Calculated properties

At the PBE level, AlCu (Pm$\bar{3}$m) shows a formation energy of -0.15 eV per atom. Measurements on AlCu (C2/m) find a formation enthalpy of -9.8 kcal/mol (298 K).
At the r2SCAN level, ordered Ba$_{0.5}$Sr$_{0.5}$ZrO$_{3}$ (Amm2) (remark: doubtful) shows a hole mass (harmonic mean over directions) of 1.347 m_e.
At the PET-OMAD-S (machine-learned potential) level, ordered Cs$_{3}$Cd$_{0.5}$Zn$_{0.5}$Br$_{5}$ (I$\bar{4}$2m) (+2% isotropic strain within the (001) plane) shows a volume of 39.2 Å³ per atom.
According to SevenNet-l3i5 (machine-learned potential), ordered In$_{0.625}$Al$_{0.375}$N (C2/m) has a volume of 11.4 Å³ per atom.
According to r2SCAN, Zr$_{2}$CoCu (Pm) has a density of states within about 0.2 eV of the Fermi level of 0.785 states/eV per atom and a mean Fermi velocity of 2.538 10⁵ m/s.
According to MACE-MPA-0 (machine-learned potential), MnFeCoNi (P2/m) has a volume of 11.2 Å³ per atom.
At the PBEsol level, Al$_{5}$YN$_{6}$ (P4/mmm) shows a formation energy of -1.25 eV per atom.
At the PBEsol level, Sr2PdZnSi6 (Cm) shows a computed band gap of 0.00 eV.
At the PET-OMAD-S (machine-learned potential) level, 8H-SiC (+1% isotropic strain within the (0001) plane) shows an energy relative to the unstrained cell of 3.590 meV/atom and a mean in-plane stress, positive in tension of 5.455 GPa.
At the rSCAN level, ZrHf$_{2}$O$_{6}$ (C222) shows a computed smallest direct gap of 5.082 eV.
At the SevenNet-0 (machine-learned potential) level, ordered Ga$_{0.5}$Al$_{0.5}$Bi (P$\bar{4}$m2) ([100]–[001] shear strain: +3%) shows a lowest optical phonon at the zone centre (negative if imaginary) of 47.47 cm⁻¹.
At the LDA level, FeGa$_{3}$ (P4$_{2}$/mnm) ((001) biaxial strain, ε$_{∥}$ = +2.4%, ε$_{⊥}$ = 0) shows an electron effective mass of 1.13 electron masses.
According to Stillinger-Weber (force field), ordered Cd$_{0.5}$Zn$_{0.5}$S$_{0.75}$Se$_{0.25}$ (P3m1) has an elastic constant C44 of 36.96 GPa, a Poisson's ratio (Hill average) of 0.265, a longitudinal speed of sound in a polycrystal of 5.085 km/s, a transverse speed of sound in a polycrystal of 2.875 km/s and an elastic Debye temperature of 334.4 K.
According to r2SCAN, an atomically thin sheet of HfS$_{3}$ has an ionization energy of 6.17 eV.
According to LDA, CoNi2Si6 (P-3m1) (+1.5% biaxial strain in the (0001) plane) has a computed band gap of 0.00 eV.
At the LDA level, AgAuCuIn (P3m1) shows a computed band gap of 0.00 eV.
According to r2SCAN, GeSb$_{2}$S$_{2}$Te$_{2}$ (Imm2) has a volume of 30.5 Å³ per atom.
According to SevenNet-0 (machine-learned potential), RuRhNi2Al4 (R-3m) has a shear modulus (Hill average) of 37.66 GPa, a Young's modulus (Hill average) of 105.6 GPa, an elastic constant C11 of 246.3 GPa, an elastic constant C12 of 151.9 GPa, an elastic constant C13 of 139.3 GPa and an elastic constant C33 of 269.2 GPa.
At the LDA level, orthorhombic FeS$_{2}$ (+1.6% [001] uniaxial strain, lateral dimensions fixed) (remark: without LO-TO splitting) shows a highest zone-center phonon of 486 cm⁻¹. When unstrained FeS2 (Pnnm) is measured, the highest zone-centre phonon is 455 cm⁻¹ (Raman scattering).
At the WC level, InAlCO (P3m1) (-1.2% isotropic strain within the (0001) plane) shows a computed band gap of 0.00 eV.
At the PBEsol level, In$_{2}$AlP$_{2}$As (Imm2) (-1% [010] uniaxial strain) (remark: doubtful) shows a static dielectric constant of 13.5.
At the MS2 level, PbMgSSe (P$\bar{6}$m2) (remark: doubtful: it includes the strain energy of another functional's geometry) shows a formation energy of -0.72 eV per atom.
According to LDA, ordered NaTa$_{0.5}$Nb$_{0.5}$O$_{3}$ (R$\bar{3}$) has a volume of 11.5 Å³ per atom.
At the PBEsol level, an atomically thin sheet of CrOBr shows an electron effective mass of 0.88 electron masses.
At the LDA level, Cs$_{2}$Sc$_{2}$SO$_{3}$ (R$\bar{3}$m) shows an electron effective mass of 0.38 electron masses.
At the PBE+D3 level, BiSbSe$_{3}$ (R3m) shows a shear modulus (Hill average) of 21.38 GPa, a Young's modulus (Hill average) of 52.19 GPa, an elastic constant C11 of 86.68 GPa, an elastic constant C12 of 22.43 GPa, an elastic constant C13 of 18.00 GPa and an elastic constant C33 of 29.53 GPa.
According to PBE, CoPtNi (P3m1) has a density of states within about 0.2 eV of the Fermi level of 1.143 states/eV per atom, a mean Fermi velocity of 3.354 10⁵ m/s, a spin polarisation near the Fermi level of -69.43 % and a largest spin moment on one atom of 1.850 μB.
According to PBE, K2ZrMoO6 (P4/mmm) has a formation energy of -2.44 eV per atom.
According to PBE, MnCo (P4/mmm) (-1% isotropic strain within the (110) plane) (remark: doubtful: it includes the strain energy of another functional's geometry) has an energy relative to the unstrained cell of 11.39 meV/atom.
At the WC level, sc As shows a computed band gap of 0.00 eV. In experiments on As (grey amorphous), the band gap is 1.2 eV (300 K).
According to TPSS, NaLiTa2Se6 (Cmmm) has a formation energy of -0.70 eV per atom.
At the PBE level, Ca$_{2}$Fe$_{2}$ZnSn$_{6}$ (Cmcm) shows a lattice constant a of 6.338 Å, a lattice constant b of 26.41 Å and a lattice constant c of 6.356 Å.